Computed values

FeCo4ZnO8 [R3m] by MACE-MPA-0 (machine-learned potential) => B_0 132 GPa
tetragonal BaSrTiSnO6 [I-4] by DFT-PBEsol => atomic volume 12.9 Å3/atom
monoclinic BiSbSeTe2 [P2/m], 2D sheet, 2 layers by PBEsol+D3(BJ) => E_vac − E_CBM 4.53 eV
NiCu, (11-20) film, about 7 Å thick ({110} on the underlying cubic axes) by DFT-PBEsol => DOS within ~0.2 eV of E_F 1.049 states/eV per atom, near-E_F spin polarization -58.33 %, maximum local spin moment 0.523 Bohr magnetons
cubic CsRbMnHgF6 [F-43m] by PBEsol+U => maximum local spin moment 4.631 Bohr magnetons
ScSi2TaO8 [I-4m2], Sb substituting for Si (site 1 of 2), 1 in 6 by DFT-r2SCAN => energy of substitution 8.38 eV
monoclinic ordered Hf0.75Ti0.25Se2 [C2/m], 2D sheet, 1 layer by PBE+D3(BJ) => ionization energy 5.29 eV
orthorhombic YBa2Cu3O7 by DFT-r2SCAN (remark: doubtful) => DOS within ~0.4 eV of E_F 0.280 states/eV per atom
SnGeSi4 [Imm2], (010) surface, 18.0 Å film, hydrogen-capped by DFT-PBEsol => ionization energy 4.11 eV
rhombohedral MoRe [R-3m], (10-10) surface plane, 4.0 Å film by DFT-PBE => DOS within ~0.2 eV of E_F 1.290 states/eV per atom
rhombohedral ordered Ge1.5Si1.5N4 [R-3m], neutral Vac_N center (next to 3 Ge and 1 Si), 28-atom cell, from the pure elements by DFT-PBE => defect formation energy 3.34 eV
hexagonal WS2 [P63/mmc] by DFT (LDA) => computed E_g (direct) 1.836 eV; vs expt.: smallest direct gap 1.98 eV (300 K, A exciton transition energy, exciton binding not added)
tetragonal KLaTi2O6 [P4/mmm] by DFT-PBEsol => unit-cell parameter a 3.889 angstrom, length of lattice vector c 7.812 angstrom
monoclinic ordered W0.5Mo0.5Si2 [C2/m], (110) surface plane, 5.9 Å film by AM05 => DOS within ~0.2 eV of E_F 0.610 states/eV per atom
delafossite CuScO2 [R-3m] by DFT-PBEsol => atomic volume 12.5 Å3/atom; vs expt.: volume 12.75 Å³/atom (diffraction)
trigonal Cd3S2Se [P3m1], (11-20) surface plane, 8.5 Å film by GLLB-SC => computed E_g (direct) 2.898 eV
Co2AgCu [P4mm], (110) surface, 3.8 Å film by DFT-PBE => surface energy 1.56 J/m^2
orthorhombic Mn2FeCo [Immm] by MEAM (force field) (remark: without LO-TO splitting) => highest Γ-point phonon frequency 286 cm^-1
cubic B4Sb3P [P-43m] by DFT-r2SCAN => formation energy referenced to the F-43m phases of BSb and BP 97.36 meV per atom
orthorhombic TiGeSi [F222], (110) surface plane, 8.4 Å film by rSCAN => vacuum work function 4.11 eV
rhombohedral ordered Mg0.25Zn0.75O [R3m], (11-20) surface plane, 6.5 Å film by DFT-PBEsol => surface energy 1.13 J/m^2
Li3Ga2 [R-3m], neutral Ga vacancy, 35-atom cell by DFT-r2SCAN => DOS within ~0.4 eV of E_F 0.231 states/eV per atom
monoclinic Pb2Si3C5 [C2], neutral Pb_i center, 30-atom cell, from the pure elements by AM05 (remark: doubtful: it includes the strain energy of another functional's geometry) => defect formation energy 8.06 eV
Re2C [P63/mmc], neutral C vacancy, 24-atom cell by DFT-r2SCAN => DOS within ~0.4 eV of E_F 0.353 states/eV per atom
TlIn [Imma], (110) surface, 11.3 Å film by PW91 (remark: doubtful: it includes the strain energy of another functional's geometry) => surface energy 0.28 J/m^2
HfSnS2Te2, 2D sheet by DFT-PBE => DOS within ~0.4 eV of E_F 0.231 states/eV per atom
monoclinic WMoSeTe3 [C2/m] by rev-vdW-DF2 => mean interlayer spacing ⟨d⟩ 6.969 angstrom
rhombohedral ordered In0.5Ga0.5Te [R-3m], (11-20) surface plane, 6.3 Å film by DFT-PBE => DOS within ~0.2 eV of E_F 0.281 states/eV per atom
orthorhombic AgAl3 [Cmmm] by r2SCAN+rVV10 => DOS within ~0.4 eV of E_F 0.344 states/eV per atom
orthorhombic Hf4CN3 [Cmmm], neutral Vac_Hf center (next to 2 C and 4 N), 32-atom cell by DFT-PBEsol => DOS within ~0.4 eV of E_F 0.208 states/eV per atom
LiSbSn2O6 [R3], neutral Sn vacancy (site 2 of 2), 30-atom cell, from the pure elements by WC (remark: doubtful: it includes the strain energy of another functional's geometry) => defect formation energy 2.57 eV
trigonal PbBr2 [P3m1], 2D sheet, 4 layers by rVV10 (remark: doubtful) => ionization energy 6.88 eV